hexagonal LaCl3 (P6_3/mmc) by GGA-PBEsol -> computed direct gap E_g,dir 3.337 eV [experiment: LaCl3 (P63/m): band gap = 7.0 eV]
rhombohedral CrS2 (R3m) by HSE06 -> computed direct gap E_g,dir 1.317 eV